BaYCo2O5 (P4/mmm): theory against experiment

Formation energy. Calculations give -2.381 eV/atom with r2SCAN+U, -2.021 eV/atom with GGA-PBE and -2.386 eV/atom with r2SCAN+U+rVV10. Experiment gives -2044 kJ/mol, or -2.354 eV per atom (formation enthalpy, with 5.018 oxygen atoms per formula unit, at 298 K, by solution calorimetry).

Volume. Calculations give 12.59 Å³/atom with r2SCAN+U, 12.46 Å³/atom with r2SCAN+U+rVV10 and 12.48 Å³/atom with GGA-PBE. Measurements give 12.61 Å³/atom (diffraction).

Lattice constant c. Calculations give 7.347 Å with r²SCAN. Measurements give 7.499 Å (diffraction).

Lattice constant a. Calculations give 3.889 Å with r²SCAN. Measurements give 3.891 Å (diffraction).